Calculated properties

HSEsol gives pyrite-type RuS2 a formation energy from the elements of -0.90 eV per atom. As measured, RuS2 (Pa-3) has a formation enthalpy of -206 kJ/mol, or -0.711 eV per atom.
DFT (PBE) gives TbB4 (P4/mbm) a formation energy from the elements of -0.60 eV per atom.
r2SCAN-L predicts that Rh2S3 (Pbcn) has a formation energy from the elements of -0.59 eV per atom. When it is measured, the formation enthalpy is -260 kJ/mol (298 K, thermochemical tables).
optB86b-vdW gives CsCl-type GaNi a formation energy from the elements of -0.36 eV per atom. In the lab, it shows a formation enthalpy of -89.81 kJ/mol (powder, 298 K, direct synthesis calorimetry).
DFT (PBEsol) predicts that seligmannite CuPbAsS3 has a formation energy from the elements of -0.33 eV per atom.
optB86b-vdW gives Ga4BaSe7 (Pc) a formation energy from the elements of -0.87 eV per atom.
RPBE predicts that CeTe3 (Cmcm) (remark: it relaxed far from the starting structure) has a formation energy from the elements of -0.98 eV per atom.
BEEF-vdW, with its ensemble's spread gives B20 CrSi a formation energy from the elements of -0.26 eV per atom. Experimentally, it has a formation enthalpy of -60.41 kJ/mol, or -0.31306 eV/atom (298.15 K).
r2SCAN+rVV10 predicts that beta-UO3 (remark: it relaxed far from the starting structure) has a formation energy from the elements of -3.17 eV per atom. As measured, it has a formation enthalpy of -1220 kJ/mol (β).
AM05 predicts that Mg2Si (Fm-3m) has a formation energy from the elements of -0.12 eV per atom. In experiments on it, the formation enthalpy is -67 kJ/mol.
HSEsol gives PbAlO(BO3) (Pnma) a formation energy from the elements of -2.46 eV per atom.
PET-OMATPES (a learned potential that was trained on r2SCAN), at its own relaxed structure and not DFT's gives tetragonal Nb5Ge3 a formation energy from the elements of -0.53 eV per atom.
revTPSS predicts that La5Si3 (I4/mcm) has a formation energy from the elements of -0.68 eV per atom.
optB88-vdW gives BaPdI4O12 (P1) a formation energy from the elements of -0.83 eV per atom.
DFT (PBEsol) gives InAs a formation energy from the elements of -0.20 eV per atom. In the lab, InAs (F-43m) shows a formation enthalpy of -58.6 kJ/mol (298 K).
rVV10 gives marcasite RuP2 a formation energy from the elements of -0.55 eV per atom.